Computed values

According to HSE06, Ru₈Si (space group I4/mmm) (uniaxial strain ε = -1.2% along [110]) has a calculated electronic band gap of 0.00 eV.
At the r2SCAN level, Cu₃KRb₂Sb₂ (space group R-3m) shows a mean atomic volume of 30.6 Å^3/atom.
At the SevenNet-0 (machine-learned potential) level, ZnPt₆Mn (space group P4/mmm) shows a mean atomic volume of 15.3 Å^3/atom.
According to r2SCAN+rVV10, GeSb₆S₁₀ (space group R-3m) (+3% (0001) biaxial strain) has an ε⊥ (normal to the (0001) plane) of -2.942 %.
According to r2SCAN, LiAgIn2Se4 (space group I-4) (-1% biaxial strain in the (100) plane) has a harmonic mean of the directional hole effective masses of 0.461 m0, an elastic strain energy of 0.693 meV atom⁻¹ and an average in-plane normal stress (+ tensile, − compressive) of -0.417 GPa.
According to Stillinger-Weber (force field), Cd4ZnS5 (space group R3m) (+2.4% biaxial strain in the (0001) plane, other dimensions held) has an elastic strain energy of 13.82 meV atom⁻¹ and an average in-plane normal stress (+ tensile, − compressive) of 3.732 GPa.
At the OFR2 level, FeYC₂ (space group P4/nmm) (at the lattice parameters of LuFeC₂) shows a magnetic moment of 0.21 μB/atom.
At the HSE06 level, Sr2TeSeV4O16 (space group C2/m) (at 6 GPa) shows a calculated electronic band gap of 2.07 eV.
As measured, ZnS (F-43m) has a shear modulus of 30.9 GPa (isotropic average of measured elastic constants). As measured, ZnS (phase not stated) has a Young's modulus of 74.5 GPa (FLIR grade). According to PET-MAD-S 1.6+D3(BJ) (machine-learned potential), 9R-ZnS (space group R3m) has a GH of 33.41 GPa, a modulus of elasticity (Hill average) of 87.70 GPa, a second-order elastic constant C11 of 126.2 GPa, a second-order elastic constant C12 of 58.56 GPa, a second-order elastic constant C13 of 47.06 GPa and a second-order elastic constant C33 of 144.6 GPa.
At the rigid-ion Morse (force field) level, nickel titanium trioxide (NiTiO₃) (space group R3) shows a ΘD (elastic) of 586.5 K.
At the PBEsol level, TaMnPd6 (space group P4/mmm) shows a lowest Γ-point phonon frequency excluding acoustic modes (imaginary reported as negative) of 88.64 1/cm.
According to r2SCAN, lead scandium tantalum oxide (Pb₂ScTaO₆) (space group P4/mmm) (remark: doubtful) has an effective mass of electrons of 0.47 m0.
At the GFN1-xTB (tight binding) level, PbGe₂Si₅ (space group Pmm2) shows a GH of 24.48 GPa, a modulus of elasticity (Hill average) of 65.53 GPa, a VRH Poisson's ratio of 0.339, an aggregate compressional wave velocity VP of 4.927 km s⁻¹, a speed of sound (shear waves, polycrystal) of 2.433 km s⁻¹ and a ΘD (elastic) of 279.1 K.
At the PET-OMAD-S (machine-learned potential) level, SnLu₄Te₄ (space group C2/m) shows a lowest Γ-point phonon frequency excluding acoustic modes (imaginary reported as negative) of 29.41 1/cm.
According to HSE12, Zr₂Hf₂S₇Se (space group P3m1) (uniaxial strain ε = +1% along [0001]) has a calculated electronic band gap of 1.41 eV.
According to r2SCAN, Cd₂Zr (space group I4₁/amd) (-1.5% (001) biaxial strain) has an ε⊥ (normal to the (001) plane) of 2.106 %.
According to PBEsol, Al₂NbHf₅C₄ (space group P3m1) (at the lattice parameters of Ti₅NbAl₂C₄) has a near-Fermi-level density of states (DOS, window half-width ≈ 0.4 eV) of 0.286 states/eV per atom.
Experiment gives Ni3S4 (Fd-3m) a volume of 16.05 Å³/atom (diffraction). At the r2SCAN level, trinickel tetrasulfide (Ni₃S₄) (space group C2/m) shows a mean atomic volume of 14.3 Å^3/atom.
In experiments on AlSb (F-43m), the band gap is 1.6 eV (zincblende, 0 K). At the r2SCAN level, AlSb (space group F-43m) shows a calculated electronic band gap of 1.50 eV.
At the r2SCAN+rVV10 level, Mo3TiSe4Te4 (space group Pm) shows a crystal density of 6.750 g/cm3, an average nearest-neighbour interatomic distance of 2.593 Å, a lattice parameter a of 6.027 Å, a b lattice parameter of 3.423 Å, a lattice parameter c of 13.87 Å and a lattice angle β of the conventional cell of 91.99 deg.
According to SG4, Nb₂Ba₃O₈ (space group R-3m) (at the lattice parameters of Sr₃Nb₂O₈) has a harmonic mean of the directional hole effective masses of 1.269 m0.
According to r2SCAN, Zn₄Pd₃CuBa₂ (space group C222) has a maximum first-shell bond length around palladium of 2.575 Å.
At the MS-PBEl level, GaZnCuSe₃ (space group Cm) (remark: doubtful: it includes the strain energy of another functional's geometry) shows a formation energy of -0.45 eV per atom.
At the GLLB-SC level, InBr (space group Pm-3m) shows a harmonic mean of the directional hole effective masses of 0.314 m0.